Compound; Symmetry; System; measured; Method; Remark; Result
rubidium potassium platinum hydride (RbKPtH2); R3m, #160; -; -; r²SCAN; doubtful; hole effective mass (harmonic mean over directions) 9.255 m₀
ordered AlP0.2As0.8; I-4m2, #119; -; -; rev-vdW-DF2; -; "isotropic aggregate VS 3.523 km/s; ΘD (elastic) 409.9 K"
Sn2Si3Ge3; Cm; -; -; CAM-B3LYP; -; average volume per atom 24.3 Å³ per atom
Y2CS; R3m, #160; ε_biax = -1.5% in the (11-20) plane; -; r²SCAN; -; (11-20) out-of-plane strain 0.889 %
LuTaSe4; P2/c; -; -; PBEsol; without LO-TO splitting; highest optical phonon frequency at Γ 265 cm^-1
Ba4AsTe2I; I4/mmm; on the lattice of Ba4SbTe2I; -; PBEsol; doubtful; "⟨ε∞⟩ 6.814; orientationally averaged refractive index in the long-wavelength limit 2.610"
Ti2NbGa intermetallic; Fm-3m, #225; -; -; LDA; -; "mean density of states in a window of roughly ±0.2 eV centred on EF 0.791 states/eV per atom; mean magnitude of the group velocity on the Fermi surface 3.852 10⁵ m/s"
Na2LaTlI6; R3; -; -; LDA; -; theoretical minimum direct band gap 2.869 eV
W2Ru3Pt3 intermetallic; P-6m2, #187; -; -; HSE06; -; average volume per atom 14.3 Å³ per atom
platinum nickel sulfide (PtNiS4); C2/m, #12; -; -; rVV10; -; minimum optical phonon frequency ω_min at the Γ point (imaginary modes negative) 126.2 cm^-1
SnGe5S2Te4; Cm; +1% uniaxial strain along [100]; -; r²SCAN; -; "lattice parameter along the a axis 19.12 angstrom; length of lattice vector b 4.102 angstrom; c 8.765 angstrom; density ρ 5.408 g/cc; average nearest-neighbor distance 2.686 angstrom; smallest first-neighbour distance of tellurium 2.761 angstrom"
PdFeOTe; P4/nmm; -; -; PBEsol+SOC; -; magnetic moment 0.77 μ_B/atom
Ga3B2P3Sb2; R3m, #160; ε_biax = -0.5% in the (0001) plane; -; r²SCAN; without LO-TO splitting; highest optical phonon frequency at Γ 678 cm^-1
MoMn2Si; Fm-3m; -; -; PBEsol; -; "elastic stiffness coefficient c44 128.2 GPa; Poisson's ratio from the Hill-averaged bulk and shear moduli 0.305; longitudinal wave speed cL in a polycrystal 7.402 km/s; isotropic aggregate VS 3.917 km/s; ΘD (elastic) 574.3 K"
BaPtInSn2 intermetallic; Imm2, #44; -; -; optB88-vdW; -; formation energy per atom -0.61 eV per atom
VNb2Mo5 intermetallic; I4/mmm, #139; -; -; PET-OMAD-S (machine-learned potential); -; formation energy per atom -0.08 eV per atom
cesium lutetium selenide (CsLuSe2); P6_3/mmc, #194; -; -; PBEsol; without LO-TO splitting; highest optical phonon frequency at Γ 193 cm^-1
WMo2STe3Se2; Cm; -; -; rev-vdW-DF2; -; hole effective mass (harmonic mean over directions) 1.268 m₀
MoSnPb; Ima2; -; -; HSE06; -; bulk modulus 122 GPa
MgAu5Al intermetallic; P4/mmm, #123; -; -; PBEsol; -; "mean density of states in a window of roughly ±0.2 eV centred on EF 0.296 states/eV per atom; isotropic shear modulus μ (Hill approximation) 30.79 GPa; aggregate Young's modulus Y (VRH) 85.57 GPa; elastic stiffness coefficient c11 164.9 GPa; elastic stiffness coefficient c12 100.4 GPa; elastic stiffness coefficient c13 118.7 GPa"
pyrite-type SiO2; Pa-3; -; SiO2 (amorphous, fused quartz fiber): density 2.2 g/cm³; r²SCAN; -; "density ρ 4.545 g/cc; average nearest-neighbor distance 1.816 angstrom; lattice parameter along the a axis 4.445 angstrom; mean distance d_avg of the 6 nearest atoms from the Si site 1.816 angstrom"
B8 BaO; -; ε_biax = -1% in the (11-20) plane; -; r²SCAN; -; "strain energy 1.708 meV/atom; average in-plane normal stress (+ tensile, − compressive) -1.330 GPa"
TaNbTi intermetallic; Imma, #74; fixed TaNbMn cell; -; r²SCAN; -; minimum optical phonon frequency ω_min at the Γ point (imaginary modes negative) 86.88 cm^-1
MnBiSbO6; P312; -; -; r²SCAN; -; "density ρ 7.022 g/cc; average nearest-neighbor distance 2.041 angstrom; lattice parameter along the a axis 5.351 angstrom; c 4.594 angstrom; average distance between Sb and its 6 nearest neighbours 2.005 angstrom; average distance between Bi and its 6 nearest neighbours 2.114 angstrom"
Cu2SiS3; Cmc2_1, #36; -; Cu2SiS3 (Cc): band gap 2.56 eV (powder); TASK; -; theoretical band-gap energy 1.98 eV
MgCd2ZnTe4; R3m; -; -; PBEsol; doubtful; "⟨ε∞⟩ 8.037; orientationally averaged refractive index in the long-wavelength limit 2.835"
GeSiCSn; Cc, #9; -; -; LDA; -; average volume per atom 17.3 Å³ per atom
WV4 intermetallic; P-1, #2; -; -; r²SCAN; -; average volume per atom 13.8 Å³ per atom
K2MgSiS4; I-42m, #121; -; -; r²SCAN; -; "⟨ε∞⟩ 3.796; orientationally averaged refractive index in the long-wavelength limit 1.948; extraordinary minus ordinary refractive index 0.097"
In4Sb3As; Pm-3m; -; -; SCAN+rVV10; doubtful: the cell and its end members may not have kept one structure; ΔH_mix relative to InAs (Fm-3m) and InSb (Fm-3m) 30.78 meV/atom
LiCuInAlTe2S2; P1, #1; -; -; HSE06; -; "density ρ 4.429 g/cc; average nearest-neighbor distance 2.421 angstrom; lattice parameter along the a axis 5.811 angstrom; length of lattice vector b 5.890 angstrom; c 7.044 angstrom; average distance between Te and its 4 nearest neighbours 2.689 angstrom"
Mo2Ru4AgAl intermetallic; R-3m, #166; under uniaxial strain of -2.4% in the [0001] direction; -; PET-OMat-S (machine-learned potential); without LO-TO splitting; highest optical phonon frequency at Γ 379 cm^-1